DFT results

Calculations on alpha-PbO2-type SnO2 with LDA (remark: doubtful) yield a theoretical band gap of 1.5 eV. Measurements on SnO2 (Pbcn) find a band gap of 3.74 eV (film, optical transmission). Calculations on C15b ZrNi5 (biaxially strained by -0.8% in the (111) plane) with PET-OMat-S (machine-learned potential) yield an energy relative to the unstrained cell of 1.682 meV/atom and a mean in-plane stress, positive in tension of -2.746 GPa. With HSE06, we obtain for rhombohedral lanthanum nickel zinc oxide (La2NiZnO6) (space group R-3) a theoretical smallest direct gap of 2.514 eV. With PBE+D4, we obtain for monoclinic ordered Cd0.75Hg0.25Se (space group Pm) a volume of 29 Å³ per atom. Calculations on rhombohedral Co-Ag-Cu compound Co2AgCu2 (space group R-3m) (biaxially strained by +1.2% in the (0001) plane) with PBE yield a strain normal to the (0001) plane of -0.810 %. With PET-OMAD-S (machine-learned potential), we obtain for rhombohedral ordered Al0.2Sc0.8N (space group R-3m) (remark: without LO-TO splitting) a highest zone-center phonon frequency of 681 cm⁻¹. With PBE, we obtain for galena (PbS) (biaxially strained by +0.75% in the (001) plane) a density of 7.265 g/cm³, a mean distance to the nearest neighbour of 2.994 Å, a shortest distance from S to its first shell of neighbours of 2.994 Å, a longest distance from S to its first shell of neighbours of 3.022 Å and a strain normal to the (001) plane of -0.196 %. In experiments on unstrained PbS (galena, Fm-3m), the density is 7.58 g/cm³ (298 K, approximate). Calculations on monoclinic Cd6S3Se2Te (space group Cm) (-0.5% uniaxial deformation along [100]) with LDA yield a longest distance from Cd to its first shell of neighbours of 2.750 Å and a mean transverse strain of 0.187 %.